Relaxed structures from a DFT study of Pd on Al's site in AlP (F-43m)

They can include metastable forms and reference structures, such as a clean host or a free molecule. Learned potentials proposed many of the starting structures, and made any amorphous part.

A periodic cell (Al26P27Pd, charge +1), relaxed in HSE06:
54
Lattice="-8.2175 0 8.2175 0 8.2175 8.2175 -8.2175 8.2175 0" pbc="T T T"
Al -5.488 5.524 0.037
Al -2.733 0.087 2.734
Al -2.714 5.405 2.717
Al -8.181 5.522 2.739
Al -5.372 8.141 2.847
Al -8.193 10.915 2.754
P -4.11 4.092 4.11
P -9.567 9.589 4.14
P -6.828 6.828 4.157
Al -2.832 8.154 5.379
Al -5.487 0.087 5.481
Al -5.5 5.407 5.507
Al -10.951 5.488 5.485
Al -0.04 5.524 5.483
Al -8.206 8.202 5.505
Al -10.948 10.967 5.487
Al -5.491 10.973 5.494
P -4.151 6.835 6.828
P -6.871 4.029 6.867
P -9.577 6.833 6.862
P -12.299 9.59 6.866
P -6.852 9.599 6.854
P -9.584 12.348 6.852
Pd -8.213 0.243 8.224
Al -8.216 5.438 8.216
Al -2.729 5.529 8.176
Al -10.935 8.204 8.229
Al -5.501 8.203 8.21
Al -13.69 10.909 8.241
Al -2.743 10.912 8.185
Al -8.214 10.971 8.218
P -9.511 15.167 9.524
P -9.563 4.033 9.565
P -12.282 6.826 9.605
P -6.862 6.834 9.576
P -9.581 9.602 9.579
P -4.133 9.593 9.564
P -12.311 12.351 9.585
P -6.852 12.351 9.586
P -14.945 9.437 9.722
Al -5.482 5.491 10.95
Al -8.227 8.207 10.933
Al -10.943 10.968 10.945
Al -5.486 10.966 10.946
P -9.605 6.831 12.279
P -12.327 9.644 12.329
P -6.87 9.597 12.298
P -15.064 12.355 12.34
P -9.589 12.356 12.308
P -12.325 15.085 12.327
Al -8.254 10.916 13.681
P -9.701 9.452 14.938
P -12.341 12.355 15.068
P -15.138 15.168 15.133

A periodic cell (Al26P27Pd, net moment 1 μB), relaxed in HSE06:
54
Lattice="-8.2175 0 8.2175 0 8.2175 8.2175 -8.2175 8.2175 0" pbc="T T T"
Al -5.492 5.492 0.03
Al -2.688 0.037 2.698
Al -2.73 5.443 2.726
Al -8.178 5.483 2.748
Al -5.439 8.204 2.787
P -4.109 4.09 4.11
P -6.828 6.839 4.136
P -9.57 9.592 4.114
Al -5.531 0.034 5.519
Al -5.48 5.444 5.499
Al -10.96 5.49 5.479
Al -0.034 5.49 5.476
Al -8.21 8.208 5.487
Al -10.96 10.941 5.483
P -4.114 6.848 6.836
P -6.84 9.592 6.844
P -9.588 12.316 6.845
P -6.859 4.075 6.856
P -9.585 6.847 6.856
P -12.337 9.588 6.865
Pd -8.224 0.127 8.214
Al -8.216 5.459 8.218
Al -2.717 5.5 8.189
Al -10.958 8.21 8.226
Al -5.475 8.211 8.213
Al -8.216 10.947 8.219
Al -13.716 10.933 8.252
P -9.477 15.07 9.526
P -9.578 4.076 9.575
P -12.315 6.841 9.601
P -6.851 6.848 9.581
P -9.593 9.592 9.591
P -4.096 9.592 9.566
P -6.843 12.313 9.592
P -12.316 12.352 9.582
P -15.007 9.53 9.678
Al -5.474 5.492 10.956
Al -8.222 8.21 10.952
Al -16.406 10.946 10.957
Al -5.473 10.937 10.954
Al -10.958 10.969 10.958
P -9.604 6.843 12.304
P -12.328 9.613 12.324
P -6.867 9.595 12.325
P -15.062 12.353 12.335
P -9.593 12.358 12.313
P -12.325 15.102 12.326
Al -10.989 8.218 13.653
Al -8.26 10.95 13.693
Al -13.691 10.97 13.697
P -9.656 9.557 14.97
P -12.338 12.356 15.068
P -15.159 15.067 15.144
Al -10.941 10.94 16.387

A periodic cell (Al26P27Pd, charge -1, net moment 2 μB), relaxed in HSE06:
54
Lattice="-8.2175 0 8.2175 0 8.2175 8.2175 -8.2175 8.2175 0" pbc="T T T"
Al -2.715 -0.001 2.716
Al -8.232 5.513 2.72
Al -5.444 8.206 2.775
P -4.108 4.101 4.109
P -6.841 6.836 4.123
P -9.582 9.588 4.111
Al -2.769 8.214 5.446
Al -5.502 0 5.502
Al -5.491 5.449 5.497
Al -8.213 8.211 5.481
Al -10.949 10.953 5.486
P -4.118 6.839 6.843
P -6.846 9.596 6.849
P -9.588 12.346 6.848
P -6.856 4.064 6.855
P -9.583 6.838 6.852
P -12.325 9.59 6.854
Pd -8.221 0.161 8.215
Al -8.217 5.445 8.218
Al -13.719 5.516 8.202
Al -10.956 8.21 8.221
Al -5.477 8.211 8.216
Al -8.216 10.972 8.219
Al -10.929 13.737 8.234
Al -13.709 10.915 8.262
P -9.579 4.063 9.579
P -12.314 6.836 9.594
P -6.851 6.839 9.583
P -9.588 9.597 9.586
P -4.107 9.591 9.581
P -12.319 12.341 9.575
P -6.845 12.346 9.589
P -9.542 15.114 9.557
P -14.99 9.534 9.669
Al -10.938 5.449 10.943
Al -16.391 10.916 10.948
Al -5.485 10.951 10.95
Al -8.219 8.212 10.956
Al -10.959 10.97 10.962
Al -13.689 13.69 10.962
P -9.591 6.84 12.315
P -12.327 9.603 12.325
P -6.854 9.59 12.326
P -15.075 12.342 12.333
P -9.578 12.344 12.319
P -12.326 15.083 12.326
Al -8.266 10.921 13.703
Al -13.69 10.97 13.693
Al -16.419 13.734 13.721
Al -10.963 13.689 13.692
P -9.668 9.553 14.977
P -12.335 12.343 15.077
P -15.102 15.115 15.106
Al -10.945 10.918 16.385

A periodic cell (Al26P27Pd, charge -2, net moment 1 μB), relaxed in HSE06:
54
Lattice="-8.2175 0 8.2175 0 8.2175 8.2175 -8.2175 8.2175 0" pbc="T T T"
P -4.109 4.103 4.107
P -6.837 6.846 4.091
P -9.578 9.587 4.085
Al -5.481 5.482 5.486
Al -8.209 8.211 5.458
Al -10.955 10.931 5.475
P -6.843 4.098 6.846
P -4.083 6.846 6.84
P -9.587 6.854 6.846
P -12.351 9.587 6.848
P -6.837 9.586 6.84
P -9.59 12.316 6.837
Pd -8.211 0.055 8.212
Al -8.211 5.466 8.214
Al -10.977 8.214 8.218
Al -5.451 8.211 8.211
Al -8.213 10.956 8.215
Al -10.92 13.707 8.242
Al -13.723 10.937 8.274
P -9.519 15.037 9.532
P -9.581 4.102 9.583
P -12.34 6.843 9.589
P -6.841 6.853 9.586
P -15.043 9.603 9.617
P -9.589 9.584 9.589
P -4.076 9.585 9.578
P -12.319 12.337 9.578
P -6.837 12.318 9.59
Al -10.949 5.478 10.946
Al -13.716 8.266 10.931
Al -16.377 10.943 10.929
Al -8.237 13.704 10.93
Al -10.887 16.387 10.895
Al -8.215 8.213 10.975
Al -5.471 10.93 10.951
Al -10.966 10.962 10.97
Al -13.679 13.692 10.965
P -9.588 6.843 12.334
P -12.32 9.573 12.325
P -6.846 9.588 12.345
P -15.065 12.338 12.324
P -9.576 12.336 12.322
P -12.32 15.097 12.324
Al -10.922 8.266 13.715
Al -8.268 10.939 13.721
Al -13.673 10.964 13.678
Al -16.407 13.702 13.715
Al -10.961 13.689 13.684
Al -13.755 16.385 13.752
P -9.601 9.602 15.036
P -12.322 12.336 15.071
P -15.124 15.033 15.113
Al -10.918 10.939 16.375
Al -13.722 13.706 16.403

A periodic cell (Al26P27Pd, charge -3), relaxed in HSE06:
54
Lattice="-8.2175 0 8.2175 0 8.2175 8.2175 -8.2175 8.2175 0" pbc="T T T"
P -4.124 4.102 4.097
P -6.857 6.836 4.08
P -9.607 9.582 4.087
Al -8.225 8.206 5.446
Al -5.495 5.482 5.483
Al -10.956 10.949 5.481
P -6.851 4.08 6.835
P -9.598 6.841 6.838
P -4.1 6.842 6.847
P -12.352 9.583 6.829
P -6.856 9.582 6.837
P -9.594 12.344 6.843
Pd -8.232 0.054 8.202
Al -8.229 5.439 8.206
Al -10.991 8.207 8.21
Al -5.468 8.209 8.215
Al -8.224 10.97 8.213
Al -13.743 10.901 8.273
Al -10.926 13.727 8.279
P -9.6 4.082 9.585
P -12.356 6.836 9.579
P -6.859 6.833 9.578
P -15.079 9.566 9.578
P -9.6 9.582 9.58
P -4.096 9.583 9.583
P -12.342 12.318 9.564
P -6.856 12.348 9.579
P -9.573 15.075 9.558
Al -10.955 5.481 10.941
Al -13.744 8.271 10.911
Al -16.382 10.901 10.912
Al -5.501 10.939 10.934
Al -8.295 13.728 10.908
Al -10.924 16.359 10.908
Al -8.222 8.21 10.969
Al -10.983 10.959 10.97
Al -13.691 13.669 10.963
P -9.59 6.841 12.334
P -12.335 9.56 12.319
P -6.851 9.584 12.339
P -15.09 12.318 12.311
P -9.578 12.318 12.324
P -12.333 15.072 12.32
Al -10.927 8.267 13.725
Al -8.292 10.902 13.731
Al -13.685 10.959 13.67
Al -16.377 13.726 13.727
Al -10.976 13.664 13.678
Al -13.747 16.358 13.728
P -9.596 9.565 15.057
P -12.331 12.317 15.076
P -15.098 15.074 15.077
Al -10.922 10.904 16.362
Al -13.747 13.729 16.358

A periodic cell (Al26P27Pd, charge +1, net moment 2 μB), relaxed in HSE06:
54
Lattice="-8.2175 0 8.2175 0 8.2175 8.2175 -8.2175 8.2175 0" pbc="T T T"
Al -2.732 2.754 0.022
Al -5.463 5.455 0.049
Pd -8.21 8.216 0.006
Al -2.714 0.044 2.716
Al -5.471 2.729 2.746
Al -0.024 2.761 2.741
Al -2.747 5.48 2.745
Al -5.472 8.217 2.748
Al -8.169 5.453 2.759
P -4.11 4.104 4.108
P -6.842 6.858 4.114
P -9.578 9.591 4.109
Al -5.504 0.044 5.502
Al -2.747 2.729 5.471
Al -8.197 2.756 5.481
Al -10.946 5.487 5.489
Al -5.471 5.481 5.472
Al -0.052 5.453 5.458
Al -8.213 8.217 5.484
Al -5.474 10.951 5.479
P -6.848 4.129 6.846
P -4.112 6.859 6.841
P -6.841 9.588 6.843
P -9.589 12.298 6.845
P -9.586 6.859 6.851
P -12.329 9.591 6.857
Al -5.481 2.758 8.193
Al -8.217 5.491 8.218
Al -2.754 5.457 8.165
Al -10.955 8.217 8.222
Al -5.48 8.217 8.215
Al -8.217 10.933 8.218
P -9.545 15.016 9.549
P -9.588 4.13 9.587
P -12.324 6.858 9.593
P -6.849 6.859 9.585
P -15.06 9.601 9.601
P -9.593 9.588 9.592
P -4.106 9.591 9.578
P -12.326 12.332 9.596
P -6.847 12.3 9.589
Al -5.486 5.49 10.948
Al -8.221 8.217 10.952
Al -10.956 10.95 10.961
P -9.594 6.858 12.32
P -12.325 9.592 12.328
P -6.858 9.591 12.326
P -15.054 12.333 12.326
P -9.595 12.333 12.329
P -12.325 15.074 12.327
Al -10.958 8.217 13.692
P -9.585 9.593 15.061
P -12.323 12.332 15.059
P -15.109 15.014 15.101

A periodic cell (Al26P27Pd, charge +1), relaxed in DD-RSH-CAM with forces of up to 0.10 eV/Å left:
54
Lattice="-8.2175 0 8.2175 0 8.2175 8.2175 -8.2175 8.2175 0" pbc="T T T"
Al -5.489 5.525 0.038
Al -2.732 0.089 2.733
Al -2.713 5.403 2.716
Al -8.18 5.524 2.737
Al -5.369 8.139 2.85
Al -8.192 10.913 2.752
P -4.11 4.093 4.11
P -9.566 9.59 4.14
P -6.827 6.828 4.158
Al -2.834 8.152 5.377
Al -5.488 0.089 5.482
Al -5.501 5.405 5.507
Al -10.95 5.487 5.485
Al -0.041 5.525 5.484
Al -8.206 8.201 5.505
Al -10.948 10.967 5.487
Al -5.491 10.973 5.495
P -4.152 6.835 6.827
P -6.872 4.028 6.867
P -9.577 6.834 6.862
P -12.299 9.591 6.867
P -6.851 9.599 6.854
P -9.584 12.347 6.852
Pd -8.211 0.247 8.225
Al -8.216 5.438 8.216
Al -2.727 5.53 8.174
Al -10.935 8.204 8.229
Al -5.5 8.203 8.21
Al -13.692 10.907 8.242
Al -2.741 10.91 8.183
Al -8.214 10.97 8.218
P -9.51 15.169 9.523
P -9.563 4.032 9.564
P -12.281 6.826 9.606
P -6.862 6.834 9.576
P -9.581 9.602 9.579
P -4.133 9.595 9.563
P -12.31 12.352 9.585
P -6.852 12.35 9.586
P -14.94 9.433 9.727
Al -5.482 5.491 10.95
Al -8.227 8.207 10.934
Al -10.942 10.969 10.945
Al -5.486 10.966 10.946
P -9.605 6.831 12.278
P -12.328 9.646 12.329
P -6.87 9.598 12.298
P -15.065 12.356 12.341
P -9.588 12.357 12.307
P -12.325 15.085 12.327
Al -8.257 10.914 13.683
P -9.705 9.447 14.934
P -12.341 12.356 15.068
P -15.14 15.17 15.134

A periodic cell (Al26P27Pd, net moment 1 μB), relaxed in DD-RSH-CAM:
54
Lattice="-8.2175 0 8.2175 0 8.2175 8.2175 -8.2175 8.2175 0" pbc="T T T"
Al -5.491 5.492 0.031
Al -2.688 0.04 2.698
Al -2.729 5.443 2.725
Al -8.176 5.483 2.748
Al -5.438 8.205 2.788
P -4.109 4.091 4.11
P -6.827 6.84 4.136
P -9.569 9.593 4.114
Al -5.531 0.036 5.519
Al -5.481 5.443 5.5
Al -10.959 5.49 5.479
Al -0.035 5.49 5.477
Al -8.21 8.208 5.487
Al -10.961 10.941 5.483
P -4.115 6.848 6.835
P -6.84 9.592 6.844
P -9.588 12.315 6.845
P -6.86 4.074 6.856
P -9.585 6.847 6.856
P -12.337 9.589 6.866
Pd -8.223 0.121 8.215
Al -8.216 5.458 8.218
Al -2.717 5.5 8.187
Al -10.958 8.209 8.226
Al -5.476 8.211 8.213
Al -8.216 10.947 8.219
Al -13.716 10.933 8.255
P -9.479 15.07 9.527
P -9.578 4.075 9.575
P -12.314 6.842 9.602
P -6.851 6.848 9.58
P -9.593 9.592 9.591
P -4.096 9.593 9.565
P -6.843 12.313 9.592
P -12.315 12.353 9.582
P -15.005 9.529 9.681
Al -5.474 5.492 10.956
Al -8.222 8.21 10.952
Al -16.403 10.946 10.957
Al -5.473 10.937 10.954
Al -10.958 10.969 10.958
P -9.605 6.844 12.304
P -12.328 9.615 12.324
P -6.868 9.596 12.325
P -15.062 12.355 12.336
P -9.592 12.359 12.312
P -12.325 15.102 12.326
Al -10.99 8.219 13.651
Al -8.263 10.949 13.693
Al -13.691 10.971 13.697
P -9.659 9.556 14.968
P -12.339 12.358 15.068
P -15.157 15.065 15.143
Al -10.941 10.94 16.385

A periodic cell (Al26P27Pd, charge -2, net moment 1 μB), relaxed in DD-RSH-CAM:
54
Lattice="-8.2175 0 8.2175 0 8.2175 8.2175 -8.2175 8.2175 0" pbc="T T T"
P -4.109 4.103 4.107
P -6.838 6.845 4.09
P -9.579 9.586 4.084
Al -5.481 5.482 5.486
Al -8.21 8.211 5.457
Al -10.955 10.931 5.476
P -6.843 4.097 6.846
P -4.082 6.845 6.84
P -9.587 6.854 6.846
P -12.352 9.586 6.846
P -6.837 9.586 6.84
P -9.591 12.318 6.837
Pd -8.21 0.056 8.212
Al -8.211 5.466 8.214
Al -10.977 8.214 8.218
Al -5.451 8.211 8.212
Al -8.213 10.957 8.215
Al -10.921 13.706 8.245
Al -13.72 10.939 8.274
P -9.523 15.037 9.535
P -9.581 4.102 9.583
P -12.341 6.843 9.588
P -6.841 6.854 9.586
P -15.037 9.609 9.622
P -9.588 9.584 9.588
P -4.075 9.584 9.579
P -12.319 12.337 9.579
P -6.837 12.319 9.59
Al -10.949 5.478 10.946
Al -13.713 8.266 10.933
Al -16.377 10.945 10.932
Al -8.241 13.704 10.93
Al -10.89 16.383 10.897
Al -8.215 8.213 10.975
Al -5.471 10.93 10.95
Al -10.966 10.962 10.97
Al -13.679 13.692 10.965
P -9.587 6.842 12.335
P -12.32 9.574 12.325
P -6.845 9.588 12.346
P -15.065 12.337 12.324
P -9.577 12.336 12.322
P -12.319 15.095 12.324
Al -10.925 8.265 13.713
Al -8.269 10.941 13.718
Al -13.674 10.964 13.679
Al -16.404 13.701 13.715
Al -10.961 13.689 13.684
Al -13.752 16.381 13.75
P -9.607 9.607 15.031
P -12.322 12.336 15.07
P -15.12 15.032 15.109
Al -10.921 10.941 16.375
Al -13.721 13.705 16.4

A periodic cell (Al26P27Pd, charge -3), relaxed in DD-RSH-CAM:
54
Lattice="-8.2175 0 8.2175 0 8.2175 8.2175 -8.2175 8.2175 0" pbc="T T T"
P -4.124 4.103 4.097
P -6.857 6.837 4.079
P -9.607 9.582 4.085
Al -8.225 8.206 5.445
Al -5.495 5.483 5.483
Al -10.955 10.949 5.481
P -6.851 4.08 6.835
P -9.598 6.841 6.838
P -4.099 6.842 6.847
P -12.353 9.583 6.829
P -6.856 9.582 6.837
P -9.593 12.346 6.844
Pd -8.233 0.057 8.202
Al -8.229 5.439 8.206
Al -10.992 8.206 8.21
Al -5.468 8.209 8.215
Al -8.223 10.97 8.213
Al -13.743 10.901 8.274
Al -10.926 13.726 8.281
P -9.6 4.081 9.585
P -12.358 6.837 9.579
P -6.859 6.834 9.579
P -15.079 9.566 9.577
P -9.6 9.582 9.58
P -4.095 9.583 9.584
P -12.342 12.317 9.564
P -6.857 12.35 9.579
P -9.573 15.076 9.558
Al -10.955 5.481 10.941
Al -13.744 8.273 10.911
Al -16.38 10.901 10.912
Al -5.502 10.939 10.933
Al -8.298 13.728 10.908
Al -10.925 16.356 10.909
Al -8.222 8.21 10.969
Al -10.983 10.959 10.971
Al -13.691 13.668 10.963
P -9.589 6.841 12.335
P -12.335 9.559 12.319
P -6.851 9.584 12.34
P -15.09 12.318 12.31
P -9.578 12.317 12.324
P -12.333 15.071 12.32
Al -10.927 8.268 13.725
Al -8.294 10.903 13.731
Al -13.685 10.959 13.669
Al -16.374 13.726 13.726
Al -10.976 13.663 13.678
Al -13.746 16.356 13.727
P -9.595 9.565 15.057
P -12.33 12.317 15.077
P -15.098 15.075 15.077
Al -10.922 10.904 16.36
Al -13.746 13.728 16.355

A periodic cell (Al26P27Pd, net moment 3 μB), relaxed in DD-RSH-CAM:
54
Lattice="-8.2175 0 8.2175 0 8.2175 8.2175 -8.2175 8.2175 0" pbc="T T T"
Al -2.73 2.733 0.016
Al -5.469 5.473 0.009
Al -2.743 0.016 2.743
Al -5.478 2.749 2.741
Al -0.012 2.735 2.732
Al -8.213 5.473 2.748
P -4.109 4.121 4.108
P -6.85 6.856 4.107
P -9.59 9.594 4.114
Al -5.474 0.016 5.475
Al -8.205 2.732 5.489
Al -2.74 2.748 5.476
Al -10.95 5.472 5.484
Al -5.478 5.488 5.475
Al -0.007 5.474 5.471
Al -8.217 8.219 5.479
Al -5.473 10.951 5.477
P -6.846 4.122 6.845
P -9.586 6.853 6.848
P -4.11 6.855 6.848
P -12.319 9.593 6.844
P -6.849 9.593 6.848
P -9.587 12.33 6.847
Al -5.485 2.736 8.202
Al -8.217 5.481 8.218
Al -2.747 5.474 8.207
Al -10.955 8.219 8.218
Al -5.479 8.219 8.217
Al -8.217 10.96 8.218
Pd -8.215 16.413 8.219
P -9.589 4.122 9.591
P -12.326 6.856 9.586
P -6.848 6.853 9.587
P -15.064 9.594 9.587
P -9.586 9.593 9.587
P -4.116 9.594 9.591
P -12.333 12.319 9.59
P -6.849 12.331 9.587
P -9.608 15.046 9.608
Al -10.958 5.489 10.959
Al -5.484 5.473 10.952
Al -13.698 8.222 10.955
Al -8.217 8.219 10.957
Al -10.958 10.952 10.962
P -9.586 6.856 12.327
P -12.324 9.588 12.328
P -6.845 9.594 12.321
P -15.062 12.319 12.32
P -9.588 12.318 12.336
P -12.326 15.056 12.327
Al -10.951 8.221 13.702
P -15.043 15.045 15.045
P -9.584 9.589 15.07
P -12.317 12.318 15.065

A periodic cell (Al26P27Pd, net moment 3 μB), relaxed in HSE06:
54
Lattice="-8.2175 0 8.2175 0 8.2175 8.2175 -8.2175 8.2175 0" pbc="T T T"
Al -2.73 2.733 0.016
Al -5.469 5.473 0.009
Al -2.743 0.016 2.743
Al -5.478 2.749 2.741
Al -0.012 2.735 2.732
Al -8.213 5.473 2.748
P -4.109 4.121 4.108
P -6.85 6.856 4.107
P -9.59 9.594 4.114
Al -5.474 0.016 5.475
Al -8.205 2.732 5.489
Al -2.74 2.748 5.476
Al -10.95 5.472 5.484
Al -5.478 5.488 5.475
Al -0.007 5.474 5.471
Al -8.217 8.219 5.479
Al -5.473 10.951 5.477
P -6.846 4.122 6.845
P -9.586 6.853 6.848
P -4.11 6.855 6.848
P -12.319 9.593 6.844
P -6.849 9.593 6.848
P -9.587 12.33 6.847
Al -5.485 2.736 8.202
Al -8.217 5.481 8.218
Al -2.747 5.474 8.207
Al -10.955 8.219 8.218
Al -5.479 8.219 8.217
Al -8.217 10.96 8.218
Pd -8.215 16.413 8.219
P -9.589 4.122 9.591
P -12.326 6.856 9.586
P -6.848 6.853 9.587
P -15.064 9.594 9.587
P -9.586 9.593 9.587
P -4.116 9.594 9.591
P -12.333 12.319 9.59
P -6.849 12.331 9.587
P -9.608 15.046 9.608
Al -10.958 5.489 10.959
Al -5.484 5.473 10.952
Al -13.698 8.222 10.955
Al -8.217 8.219 10.957
Al -10.958 10.952 10.962
P -9.586 6.856 12.327
P -12.324 9.588 12.328
P -6.845 9.594 12.321
P -15.062 12.319 12.32
P -9.588 12.318 12.336
P -12.326 15.056 12.327
Al -10.951 8.221 13.702
P -15.043 15.045 15.045
P -9.584 9.589 15.07
P -12.317 12.318 15.065

A periodic cell (Al26P27Pd, charge +1, net moment 4 μB), relaxed in DD-RSH-CAM:
54
Lattice="-8.2175 0 8.2175 0 8.2175 8.2175 -8.2175 8.2175 0" pbc="T T T"
Al -5.477 5.481 0.003
Al -2.742 0.005 2.743
Al -0.009 2.733 2.735
Al -5.476 2.75 2.74
Al -8.218 5.481 2.741
P -4.107 4.117 4.11
P -6.845 6.848 4.102
P -9.593 9.587 4.112
Al -5.476 0.006 5.477
Al -8.214 2.737 5.495
Al -2.739 2.745 5.479
Al -5.477 5.499 5.484
Al -0.004 5.475 5.479
Al -8.222 8.224 5.475
P -6.845 4.112 6.847
P -9.591 6.839 6.846
P -4.099 6.853 6.85
P -12.323 9.587 6.842
P -6.851 9.579 6.848
P -9.588 12.323 6.846
Al -10.94 2.74 8.224
Al -5.484 2.734 8.207
Al -8.215 5.489 8.22
Al -2.74 5.475 8.211
Al -10.961 8.224 8.215
Al -5.472 8.234 8.224
Al -8.218 10.965 8.218
Pd -8.206 16.407 8.229
P -9.586 4.113 9.592
P -12.333 6.848 9.592
P -6.843 6.842 9.593
P -15.069 9.602 9.584
P -9.587 9.579 9.586
P -4.107 9.59 9.592
P -12.327 12.315 9.582
P -6.848 12.326 9.589
P -9.609 15.048 9.603
Al -13.705 8.243 10.949
Al -10.95 5.498 10.958
Al -8.21 8.234 10.963
Al -10.956 10.959 10.961
Al -13.695 13.685 10.959
P -9.584 6.852 12.337
P -12.324 9.581 12.33
P -6.843 9.591 12.329
P -15.071 12.315 12.326
P -9.58 12.314 12.333
P -12.328 15.057 12.326
Al -10.944 8.245 13.707
Al -13.693 10.959 13.696
Al -10.958 13.689 13.695
P -15.049 15.048 15.046
P -9.575 9.58 15.081
P -12.321 12.314 15.074

A periodic cell (Al26P27Pd, charge +1, net moment 2 μB), relaxed in DD-RSH-CAM:
54
Lattice="-8.2175 0 8.2175 0 8.2175 8.2175 -8.2175 8.2175 0" pbc="T T T"
Al -2.731 2.752 0.023
Al -5.463 5.454 0.05
Al -2.722 0.056 2.725
Al -0.022 2.757 2.741
Al -2.741 5.483 2.743
Al -5.463 2.726 2.754
Al -8.171 5.453 2.758
Al -5.47 8.218 2.75
P -4.111 4.119 4.108
P -6.841 6.853 4.107
P -9.573 9.592 4.114
Al -5.495 0.055 5.495
Al -2.756 2.728 5.464
Al -8.198 2.753 5.484
Al -10.943 5.481 5.493
Al -5.474 5.484 5.478
Al -0.05 5.452 5.461
Al -8.208 8.213 5.483
Al -5.475 10.95 5.481
P -6.85 4.126 6.849
P -4.106 6.859 6.843
P -6.847 9.594 6.847
P -9.596 12.297 6.838
P -9.586 6.861 6.85
P -12.324 9.59 6.863
Al -5.48 2.756 8.194
Al -8.216 5.491 8.219
Al -2.754 5.454 8.165
Al -10.953 8.213 8.228
Al -5.482 8.214 8.211
Al -8.215 10.948 8.221
Pd -8.209 16.417 8.225
P -9.585 4.127 9.587
P -12.33 6.855 9.596
P -6.848 6.86 9.587
P -15.061 9.594 9.597
P -9.589 9.594 9.589
P -4.108 9.591 9.572
P -12.326 12.33 9.599
P -6.837 12.302 9.6
P -9.562 15.019 9.562
Al -5.489 5.484 10.947
Al -8.224 8.215 10.954
Al -10.954 10.949 10.962
P -9.592 6.856 12.327
P -12.323 9.594 12.33
P -6.863 9.593 12.326
P -15.054 12.331 12.327
P -9.593 12.331 12.331
P -12.324 15.063 12.329
Al -10.957 8.219 13.694
P -9.581 9.585 15.069
P -12.322 12.331 15.06
P -15.093 15.017 15.088

A periodic cell (Al26P27Pd, charge -1, net moment 2 μB), relaxed in DD-RSH-CAM with forces of up to 0.15 eV/Å left:
54
Lattice="-8.2175 0 8.2175 0 8.2175 8.2175 -8.2175 8.2175 0" pbc="T T T"
Al -2.721 5.445 2.728
Al -8.228 5.507 2.723
Al -8.182 10.916 2.733
Al -5.457 8.208 2.761
P -4.105 4.091 4.11
P -6.837 6.835 4.125
P -9.59 9.585 4.111
Al -5.486 5.444 5.496
Al -8.215 8.211 5.476
Al -10.945 10.954 5.49
P -4.115 6.836 6.841
P -12.328 9.587 6.844
P -6.842 9.588 6.847
P -6.858 4.066 6.858
P -9.585 6.845 6.852
P -9.584 12.343 6.852
Pd -8.229 0.12 8.21
Al -8.216 5.456 8.217
Al -10.964 8.212 8.218
Al -5.467 8.212 8.218
Al -8.215 10.962 8.219
Al -10.93 13.729 8.234
Al -13.705 10.915 8.254
P -9.577 4.066 9.573
P -12.312 6.834 9.596
P -6.849 6.847 9.58
P -9.59 9.588 9.588
P -4.103 9.587 9.59
P -12.325 12.34 9.577
P -6.846 12.339 9.588
P -9.548 15.1 9.569
P -15.006 9.542 9.651
Al -5.482 10.95 10.95
Al -10.938 16.426 10.942
Al -8.216 8.211 10.96
Al -10.961 10.967 10.959
Al -13.693 13.693 10.957
P -9.592 6.839 12.315
P -12.331 9.594 12.32
P -6.845 9.586 12.326
P -15.074 12.341 12.327
P -9.58 12.345 12.317
P -12.328 15.07 12.324
Al -10.98 8.219 13.67
Al -8.26 10.926 13.693
Al -13.692 10.967 13.691
Al -16.419 13.729 13.719
Al -10.96 13.692 13.692
Al -13.712 16.427 13.711
P -9.668 9.579 14.976
P -12.335 12.345 15.072
P -15.089 15.103 15.099
Al -10.954 10.923 16.388
Al -13.716 13.726 16.422
